HgGa₂S₄ (mercury thiogallate) [Aem2, orthorhombic] by HSE06@PBE => calculated band-gap energy 2.01 eV; vs measured: HgGa2S4 (I-4): band gap = 2.84 eV